Calculated properties

Task: estimate the PBE result for Y3Sc3InN7 (R3m).
Answer: hole effective mass (harmonic mean over directions) 0.649 mₑ

Q: What does PBE give for orthorhombic ordered Mg0.375Zn0.625O (Imm2)?
A: The hole effective mass (harmonic mean over directions) is 0.944 mₑ.

Task: estimate the optB88-vdW result for monoclinic CaPbHfTiO6 (Pm) (6 GPa) (remark: doubtful).
Answer: hole effective mass (harmonic mean over directions) 0.913 mₑ

Task: estimate the optB86b-vdW result for Pb2TiZrO6 (Amm2).
Answer: hole effective mass (harmonic mean over directions) 0.557 mₑ

Task: estimate the GFN1-xTB (tight binding) result for Mo2SSe3 (P-6m2) (remark: doubtful: it relaxed to a cell whose proportions differ from the given one's by over 8%).
Answer: hole effective mass (harmonic mean over directions) 1.500 mₑ

Task: estimate the PBE result for rhombohedral KLiNb2O6 (R3) (-3% (0001) biaxial strain) (remark: doubtful).
Answer: hole effective mass (harmonic mean over directions) 3.073 mₑ

Q: What does PBE+D3(BJ) give for Si2GeO6 (C222) (remark: doubtful)?
A: The hole effective mass (harmonic mean over directions) is 3.056 mₑ.

Q: What does GLLB-SC give for tetragonal MgGeO2 (P4mm)?
A: The hole effective mass (harmonic mean over directions) is 1.700 mₑ.

Task: estimate the PBE result for PbZnSeTe (R3m).
Answer: hole effective mass (harmonic mean over directions) 0.600 mₑ

Task: estimate the PBEsol result for a free-standing 2D crystal of PtS2 (isotropic in-plane strain of +1%).
Answer: hole effective mass (harmonic mean over directions) 0.747 mₑ, strain energy Es 2.180 meV/atom and average in-plane stress σ2D (+ tensile, − compressive) 1.101 N/m

Q: What does revTPSS give for tetragonal In2GaAlP4 (I-4) (+2% (100) biaxial strain)?
A: The hole effective mass (harmonic mean over directions) is 0.223 mₑ, the strain energy Es is 5.607 meV/atom and the mean in-plane normal stress in the tension-positive convention is 1.975 GPa.

Q: What does vdW-DF-C09 give for HfSi5N8 (Pm)?
A: The hole effective mass (harmonic mean over directions) is 1.125 mₑ.

Q: What does PBE give for tetragonal Cu2CdTiTe4 (I-42m) (uniaxial strain ∥ [110]: +1%, transverse dimensions constant) (remark: doubtful: the gap is so narrow that the bands may be inverted)?
A: The hole effective mass (harmonic mean over directions) is 0.475 mₑ.

Task: estimate the r2SCAN+SOC result for Ba2HfPbO6 (P4/mmm) (+2.4% uniaxial strain along [001], other dimensions held) (remark: doubtful).
Answer: hole effective mass (harmonic mean over directions) 0.836 mₑ

Task: estimate the PBE+D3(BJ) result for Ca4AsI5 (I4/mmm).
Answer: hole effective mass (harmonic mean over directions) 0.705 mₑ

Task: estimate the GLLB-SC result for trigonal PbSi5C6 (P3m1).
Answer: hole effective mass (harmonic mean over directions) 0.524 mₑ

Task: estimate the PBEsol result for orthorhombic ZnSiO3 (Ibam) (+2% (100) biaxial strain, out-of-plane dimension fixed).
Answer: hole effective mass (harmonic mean over directions) 1.664 mₑ, strain energy Es 11.18 meV/atom and mean in-plane normal stress in the tension-positive convention 6.502 GPa

Q: What does PBEsol give for tetragonal Pb3Hf2SnO9 (P4mm)?
A: The hole effective mass (harmonic mean over directions) is 0.725 mₑ.

Task: estimate the PBEsol+D3(BJ) result for Ba2Sb2O5 (P21/c) (remark: doubtful).
Answer: hole effective mass (harmonic mean over directions) 1.218 mₑ

Q: What does PBEsol+D3 give for InGa2Al3P6 (Cm) (+1.6% uniaxial strain along [001], other dimensions held)?
A: The hole effective mass (harmonic mean over directions) is 0.276 mₑ.

Q: What does PBEsol give for hexagonal CdS (P63mc)?
A: The hole effective mass (harmonic mean over directions) is 0.292 mₑ.
In the lab, CdS (wurtzite, zincblende) shows a hole mass of 0.8 m_e (300 K).

Q: What does PBE+D3 give for tetragonal ordered Mg0.5Zn0.5F2 (I41/amd) (2.5 GPa) (remark: doubtful)?
A: The hole effective mass (harmonic mean over directions) is 2.268 mₑ.

Q: What does PW91 give for BaCaTi2O6 (P4/mmm) (-2% uniaxial strain along [001]) (remark: doubtful)?
A: The hole effective mass (harmonic mean over directions) is 1.147 mₑ.

Q: What does PBEsol give for monoclinic ordered Ga0.25Al0.75N (Cm) (-0.5% (001) biaxial strain)?
A: The hole effective mass (harmonic mean over directions) is 0.672 mₑ, the strain energy Es is 0.687 meV/atom and the mean in-plane normal stress in the tension-positive convention is -1.944 GPa.

Task: estimate the r2SCAN result for YSc2GaN4 (I4/mmm).
Answer: hole effective mass (harmonic mean over directions) 0.426 mₑ

Task: estimate the WC result for trigonal ordered Ga0.75Al0.25P (P3m1) (uniaxial strain ∥ [0001]: +2%, transverse dimensions constant).
Answer: hole effective mass (harmonic mean over directions) 0.269 mₑ

Q: What does LAK give for orthorhombic Rb2Ni3S4 (Fmmm) (ε_[010] = -0.75%, uniaxial) (remark: doubtful)?
A: The hole effective mass (harmonic mean over directions) is 1.857 mₑ.

Task: estimate the PBEsol result for In2GaAl2P5 (Cm) (+2.25% biaxial strain in the (100) plane).
Answer: hole effective mass (harmonic mean over directions) 0.246 mₑ, strain energy Es 10.14 meV/atom and mean in-plane normal stress in the tension-positive convention 3.216 GPa

Q: What does GLLB-SC give for alpha-quartz SiO2 (4.5 GPa) (remark: doubtful)?
A: The hole effective mass (harmonic mean over directions) is 5.175 mₑ.

Task: estimate the PBEsol result for AlInGa2S6 (R3).
Answer: hole effective mass (harmonic mean over directions) 0.606 mₑ

Q: What does SCAN give for pyrophanite (MnTiO3) (R-3) (uniaxial strain ∥ [0001]: +2%, transverse dimensions constant)?
A: The hole effective mass (harmonic mean over directions) is 2.559 mₑ and the highest spin moment of any atom is 4.426 μ_B.
In the lab, unstrained MnTiO3 (R-3) shows an ordered moment of 4.55 μB (powder, for Mn, 4.2 K, neutron diffraction).

Q: What does LDA give for monoclinic Ga3Al2P4As (Cm) (uniaxial strain ∥ [001]: +3%, transverse dimensions constant)?
A: The hole effective mass (harmonic mean over directions) is 0.224 mₑ.